According to DFT (PBEsol), Li2SnO3 (C2/c) has a volume of 11.8 Å³ per atom.
At the mBEEF level, SrHfN2 (P4/nmm) (in the BaHfN2 lattice) shows a calculated band gap of 1.97 eV.
At the hybrid DFT (HSE06) level, stannite Cu2CdSiTe4 (I-42m) (-1% uniaxial strain along [100]) (remark: without LO-TO splitting) shows a highest zone-center phonon of 369 cm⁻¹.
At the r2SCAN+rVV10 level, SnGe3O4 (P1) (+0.75% biaxial strain in the (001) plane) shows an energy relative to the unstrained cell of 0.399 meV/atom and a mean in-plane stress, positive in tension of 0.514 GPa.
At the GAM level, Hf4CoZn (P4/mmm) shows a volume of 18.9 Å³ per atom.
At the PBEsol0 level, Cd3Zn2S4Te (Imm2) shows a calculated band gap of 1.92 eV.
According to hybrid DFT (HSE06), Sn2GeSi2 (R-3m) ((0001) plane strained biaxially by +1.6%, remaining dimensions unchanged) has an energy relative to the unstrained cell of 6.170 meV/atom and a mean in-plane stress, positive in tension of 2.293 GPa.
According to hybrid DFT (HSE06), BaCu2SnS3Se (P1) has a formation energy of -0.93 eV per atom.
At the PET-OMAD-S (machine-learned potential) level, Rb2ScInI2Br4 (P-1) shows a volume of 37.6 Å³ per atom.
At the SevenNet-l3i5 (machine-learned potential) level, LiRhF6 (R-3) shows a formation energy of -1.85 eV per atom.
At the hybrid DFT (HSE06) level, CaRu2SiP (I4mm) (in the SrRu2SiP lattice) shows a density of states within about 0.2 eV of the Fermi level of 0.400 states/eV per atom.
According to DFT (r2SCAN), beryllium oxide (P6_3/m) (3 GPa) has a change in volume of -1.626 %.
According to r2SCAN+D3(BJ), CFC-13 (Cmc2_1) has a lowest optical phonon at the zone centre (negative if imaginary) of 27.34 cm⁻¹.
At the HSE12s level, ZrRu2Zn (P4/mmm) shows a lowest optical phonon at the zone centre (negative if imaginary) of 103.2 cm⁻¹.
At the DFT (r2SCAN) level, Y2ScNa3O6 (C2/m) shows a volume of 13.1 Å³ per atom.
According to hybrid DFT (HSE06), AlIn3NP3 (Cm) (remark: doubtful: it includes the strain energy of another functional's geometry) has an energy of mixing from In4NP3 and Al4NP3 in the Cm structure of -35.70 meV/atom.
According to DFT (PBEsol), Ga5PAs3Sb (R3m) (+1.5% [11-20] uniaxial strain) has a lattice constant c of 49.36 Å, a density of 5.144 g/cm³, a mean distance to the nearest neighbour of 2.441 Å, a shortest distance from As to its first shell of neighbours of 2.434 Å, a longest distance from As to its first shell of neighbours of 2.478 Å and a mean transverse strain of -0.391 %.
As measured, Ag3AuSe2 (I4132) has a formation enthalpy of -77.17 kJ/mol (powder, 298.15 K, EMF of solid-state galvanic cells). According to DFT-LDA, Ag3AuSe2 (R32) (remark: doubtful: it includes the strain energy of another functional's geometry) has a formation energy of 0.10 eV per atom.
At the r2SCAN+D3(BJ)-ATM level, AgZnAsSe4 (I-4) (remark: doubtful) shows a static dielectric constant of 12.2.
At the DFT (PBEsol) level, TiZnB (P-3m1) shows a bulk modulus of 135 GPa.
According to rev-vdW-DF2, TaW3 (Immm) (under biaxial strain of +2% in the (001) plane) (remark: without LO-TO splitting) has a highest zone-center phonon of 209 cm⁻¹.
In experiments on unstrained CuMn2InSe4 (I-42m), a = 5.811, c = 11.574 Å (powder X-ray diffraction). According to hybrid DFT (HSE06), stannite-type CuMn2InSe4 (I-42m) (-2.25% biaxial strain in the (001) plane) has a lattice constant a of 5.735 Å, a lattice constant c of 12.12 Å, a density of 5.035 g/cm³, a mean distance to the nearest neighbour of 2.489 Å, a shortest distance from Mn to its first shell of neighbours of 2.545 Å and a longest distance from Mn to its first shell of neighbours of 2.545 Å.
According to DFT (r2SCAN), NaBrF2 (P6_3/mmc) (4 GPa) has a static dielectric constant of 5.3.
As measured, CuAlSe2 (I-42d) has a band gap of 2.67 eV (direct). According to DD-PBE0+SOC, CuAlSe2 (P42/m) has a calculated band gap of 4.00 eV.
At the PET-MAD-S 1.6 (machine-learned potential) level, SiGe5N8 (Cc) shows a volume of 12.0 Å³ per atom.
At the PET-MAD-S 1.6 (machine-learned potential) level, NaYSeTe (R3m) shows a bulk modulus of 34 GPa.
According to DFT (r2SCAN), TaNi5 (F-43m) (+2.4% uniaxial deformation along [111], cell otherwise fixed) has a density of states within about 0.2 eV of the Fermi level of 0.720 states/eV per atom, an energy relative to the unstrained cell of 8.121 meV/atom and a uniaxial stress, positive in tension of 9.100 GPa.
According to WC, Ir2AuZn3 (P4/mmm) has a calculated band gap of 0.00 eV.
At the DFT (PBEsol) level, Mg2ScPd3 (P4/mmm) shows a phonon-limited resistivity at 300 K of 8.1 μΩ cm.
In the lab, ZnS0.5Te0.5 (alloy) shows a band gap of 2.36 eV. According to DSH, Zn2STe (R3m) has a calculated band gap of 1.70 eV.
According to DFT (r2SCAN), CuSbSiTe4 (I-4) has a volume of 33.5 Å³ per atom.
At the MACE-MPA-0 (machine-learned potential) level, Ti3CuZn2 (P4/mmm) shows a bulk modulus of 116 GPa.